Simulation summary

Compound & Space group & Case & Method & Remark & Result & experimental value \\
\hline
LiCoF$_{4}$ & I4$_{1}$/amd & - & MACE-MPA-0 (machine-learned potential) & - & lowest optical phonon at the zone centre (negative if imaginary) -139.5 cm⁻¹ & - \\
HfZr$_{2}$TiO$_{8}$ & C222 & - & DFT (PBEsol) & without LO-TO splitting & highest zone-center phonon frequency 812 cm-1 & - \\
InBAs$_{2}$ & P$\bar{4}$m2 & - & r2SCAN meta-GGA & - & elastic constant C44 58.26 GPa; Poisson's ratio (Hill average) 0.254; Vickers hardness (empirical estimate) 7.395 GPa; longitudinal speed of sound in a polycrystal 5.141 km/s; transverse speed of sound in a polycrystal 2.951 km/s; elastic Debye temperature 357.5 K & - \\
B20 RuGe & - & -2% strain applied along the [110] axis & DFT (PBEsol) & doubtful: the gap is so narrow that the bands may be crossed or inverted & calculated band gap 0.04 eV & unstrained RuGe (B20 cubic, P213): band gap 0.15 eV (ceramic, electrical resistivity) \\
TiO2 & P3221 & +1.5% biaxial strain in the (0001) plane & GFN1-xTB (tight binding) & doubtful & hole mass (harmonic mean over directions) 2.432 m_e & unstrained TiO2 (anatase, I41/amd): hole mass 0.8 m_e (298 K) \\
Al$_{8}$BC$_{5}$ & R$\bar{3}$m & +1.6% strain applied along the [0001] axis & PET-OMat-S (machine-learned potential) & - & volume 12.1 Å³/atom & - \\
Mg2Cd2SSeTe2 & No. 25 & - & PET-OMat-S (machine-learned potential) & - & bulk modulus 40 GPa & - \\
HfO$_{2}$ (hafnium dioxide) & Pbcn & under 6 GPa pressure & DFT (PBE) & - & calculated band gap 4.79 eV & HfO2 (phase not stated) at ambient pressure: band gap 5.8 eV (approximate value) \\
Au$_{3}$InSn$_{4}$ & P$\bar{3}$m1 & - & PET-MAD-S 1.6 (machine-learned potential) & - & bulk modulus 55 GPa & - \\
CdCl$_{2}$ (cadmium(II) chloride) & R$\bar{3}$m & +4.5% equibiaxial strain in (0001) & GW (G₀W₀@PBE) & - & calculated band gap 4.92 eV & unstrained CdCl2 (R-3m): band gap 6.4 eV (single crystal, near-normal-incidence reflectance) \\
InGa$_{3}$Se$_{2}$S$_{2}$ & P3m1 & under 1.5 GPa pressure & PBE+D3(BJ) & - & lattice constant a 3.715 Å; lattice constant c 15.52 Å; density 4.889 g/cm³; mean distance to the nearest neighbour 2.441 Å; shortest distance from In to its first shell of neighbours 2.493 Å; longest distance from In to its first shell of neighbours 2.602 Å & - \\
ScAs (scandium monoarsenide) & Fm$\bar{3}$m & in the ScP lattice & r2SCAN meta-GGA & - & density of states at the Fermi level 0.114 states/eV per atom; shear modulus (Hill average) 72.69 GPa; Young's modulus (Hill average) 183.2 GPa; elastic constant C11 292.6 GPa; elastic constant C12 44.62 GPa; elastic constant C44 50.06 GPa & - \\
HfSn$_{2}$GeO$_{8}$ & Cm & - & SevenNet-0 (machine-learned potential) & - & lowest optical phonon at the zone centre (negative if imaginary) 65.83 cm⁻¹ & - \\
InGa$_{3}$Al$_{2}$P$_{2}$As$_{4}$ & P1 & -2% strain applied along the [100] axis & GFN1-xTB (tight binding) & - & energy relative to the unstrained cell 2.391 meV/atom; uniaxial stress, positive in tension -1.637 GPa & - \\
TiPtSe$_{2}$Te$_{2}$ & P$\bar{3}$m1 & under 1 GPa pressure & HSE06 hybrid DFT & - & largest spin moment on one atom 0.219 μB & - \\
TiW$_{4}$Ru$_{5}$ & P4/mmm & +2.4% equibiaxial strain in (001) & r2SCAN meta-GGA & - & strain normal to the (001) plane -2.488 % & - \\
AlSb (aluminium antimonide) & Pmmn & - & SevenNet-0 (machine-learned potential) & - & volume 23.8 Å³/atom & AlSb (F-43m): volume 28.86 Å³/atom (diffraction) \\
K$_{3}$MoI$_{6}$ & Fm$\bar{3}$m & in the K$_{3}$MoBr$_{6}$ lattice & HSE06@PBE & - & net magnetic moment 0.30 μB/atom & - \\
Ga8Te2Se3S3 & P3m1 & - & MACE-MPA-0+D3(BJ) (machine-learned potential) & - & shear modulus (Hill average) 19.48 GPa; Young's modulus (Hill average) 49.04 GPa; elastic constant C11 73.33 GPa; elastic constant C12 21.66 GPa; elastic constant C13 16.06 GPa; elastic constant C33 54.69 GPa & - \\
AgLuS$_{2}$ & R$\bar{3}$m & - & DFT (PBEsol) & - & volume 19.7 Å³/atom & - \\
FeMn2CSn & P4/mmm & at 8 GPa & DFT (PBE) & - & density of states within about 0.2 eV of the Fermi level 0.878 states/eV per atom; spin polarisation near the Fermi level -28.31 %; largest spin moment on one atom 1.207 μB & - \\
NbTaC2 & P4/mmm & - & PET-OMat-S (machine-learned potential) & - & bulk modulus 300 GPa & - \\
GaAlNP & Pmm2 & +1% equibiaxial strain in (001), other strain components zero & DFT (PBE) & doubtful & density of states within about 0.2 eV of the Fermi level 0.029 states/eV per atom & - \\
RhCo & P$\bar{6}$m2 & - & DFT (PBE) & - & volume 12.8 Å³/atom & - \\
ordered Mo$_{0.75}$W$_{0.25}$S$_{2}$ & Imm2 & +1.5% strain applied along the [100] axis & r2SCAN meta-GGA & - & hole mass (harmonic mean over directions) 0.643 m_e & - \\
Sn4Se5S3 & Cm & - & r2SCAN meta-GGA & - & formation energy -0.44 eV/atom & - \\
ordered Hf$_{2.5}$Zr$_{2.5}$Pt$_{3}$ & Amm2 & - & PET-MAD-S 1.6 (machine-learned potential) & - & lowest optical phonon at the zone centre (negative if imaginary) -31.85 cm⁻¹ & - \\
TiWO$_{5}$ & I4mm & - & SevenNet-l3i5 (machine-learned potential) & - & lowest optical phonon at the zone centre (negative if imaginary) -186.1 cm⁻¹ & - \\
HfSnO$_{4}$ & I4$_{1}$/a & under 4 GPa pressure & PET-OMAD-S (machine-learned potential) & - & volume 11.0 Å³/atom & - \\
bct elemental tin & I4/mmm & - & DFT (PBEsol) & - & elastic Debye temperature 150.8 K & Sn (β, white, I41/amd): Debye temperature 196 K (0 K) \\
In$_{2}$CO & R$\bar{3}$m & -2.4% strain applied along the [0001] axis & DFT (PBE) & - & volume 13.8 Å³/atom & - \\
ferroelectric LiTaO3 & R3c & - & r2SCAN meta-GGA & doubtful: the cell isn't fully relaxed & calculated band gap 4.29 eV & band gap 4.7 eV \\